(110) cubic GaP surface, 3.8 Å film by PBE+D3 -> CBM depth below vacuum 3.73 eV; vs lab value: electron affinity = 3.74 eV ((110) face, photoemission ionisation energy less the band gap)
LaNi2Ge2 (space group I4/mmm), (100) surface, 6.2 Å film by r2SCAN meta-GGA -> E_vac − EF 3.84 eV
Hf3CN2 (space group C2/c, no. 15) by r2SCAN meta-GGA -> a 5.598 Å, unit-cell parameter b 9.680 Å, length of lattice vector c 5.593 Å
Hf4C3N (space group R-3m, no. 166), Cl atom occupying a C lattice site (site 2 of 2), 1 in 12 by rSCAN (remark: doubtful: it includes the strain energy of another functional's geometry) -> substitution energy E_sub 2.03 eV
Ta2VC3 (space group Immm), (001) surface, 9.2 Å film by DFT (PBEsol) -> surface formation energy 3.82 J/m2
Ba2LaTaO6 (space group R-3), neutral Ta interstitial, 30-atom cell, from the pure elements by RPBE (remark: doubtful: it includes the strain energy of another functional's geometry) -> energy of formation 6.71 eV
β-tridymite SiO2 (space group P6_3/mmc, no. 194) by DFT (PBE) -> a 5.279 Å, length of lattice vector c 8.616 Å, crystallographic density Dx 1.919 g/cm3, mean nearest-neighbour distance 1.616 Å, mean interatomic distance between silicon and its 4 nearest neighbouring atoms 1.616 Å; vs lab value: a = 5.03, c = 8.22 Å (high tridymite, high-temperature form), density = 2.22 g/cm³ (β-tridymite)
orthorhombic Ni2Si, Al atom occupying a Si lattice site, 25% Al by DFT (PBE) -> electronic DOS in a window of about ±0.4 eV centered on the Fermi energy 0.439 states/eV per atom
NiFePdCo (space group P31m, no. 157) by WC -> net magnetization 1.37 μB per atom; vs lab value: Fe0.25Co0.25Ni0.25Pd0.25 (alloy, Fm-3m): saturation moment per atom = 1.458 μB (50 K, isothermal magnetization curve)
Ti2NbMoN4 (space group P-3m1, no. 164), neutral N vacancy defect (next to 3 Nb and 3 Ti), 32-atom cell, from the pure elements by AM05 (remark: doubtful: it includes the strain energy of another functional's geometry) -> energy of formation 3.77 eV
ordered In0.4Ga0.2Al0.4Sb (space group R3m, no. 160) by DFT (PBE) -> formation energy per atom -0.13 eV atom⁻¹
YSc2InN4 (space group I-4m2, no. 119) by DFT (PBEsol) -> compression modulus 189 GPa
AgTa2Sb3 (space group P-4m2, no. 115), Pt atom occupying an Ag lattice site, 1 in 4 by DFT (PBEsol) -> substitution energy E_sub -1.13 eV
ZrNbSi2 (space group R-3m, no. 166) by DFT (PBE) -> electronic DOS in a window of about ±0.2 eV centered on the Fermi energy 0.573 states/eV per atom, average Fermi velocity 3.743 10⁵ m/s
2H-WTe2 (space group P63/mmc) by DFT-LDA -> mean atomic volume 23.9 Å3/atom
ordered Hf0.4Zr0.4Ti0.2N (space group R-3m, no. 166) by PW91 -> electronic DOS in a window of about ±0.4 eV centered on the Fermi energy 0.345 states/eV per atom